DFT results

AgCdPO4 (I-4); GGA-PBEsol (remark: doubtful); harmonic mean of the directional hole effective masses 3.773 mₑ
Hf2Si (#140), (001) in-plane biaxial strain of +1.2%; r²SCAN (remark: without LO-TO splitting); highest Γ-point phonon frequency 343 cm^-1
Cs2PdH6 (#225); r²SCAN+D3(BJ)-ATM; atomic volume 19.8 A^3/atom
AuZn (#51); r²SCAN; atomic volume 15.6 A^3/atom; vs measured: AuZn (Pm-3m): volume = 15.58 Å³/atom (diffraction)
Ga2AlBN4 (#111), (001) in-plane biaxial strain of -0.75%; GGA-PBEsol; lowest zone-center optical phonon frequency (negative if imaginary) 201.4 cm^-1; average κL at 300 K 89.11 W m-1 K-1; lattice contribution to the thermal conductivity normal to the c axis at 300 K 96.29 W m-1 K-1; phonon thermal conductivity along the c-axis at 300 K 74.75 W m-1 K-1; isotropic average of the lattice thermal conductivity tensor at 300 K in the absence of isotopic disorder 97.42 W m-1 K-1
MnAl5 (#189), (0001) in-plane biaxial strain of +1.5%; SCAN; atomic volume 14.3 A^3/atom
Cd2ZnSeTe2 (#36); PET-MAD-S 1.6 (machine-learned potential); ΔHf -0.65 eV per atom
NaRb2TlCl6 (#148); vdW-DF3-opt1; atomic volume 28.3 A^3/atom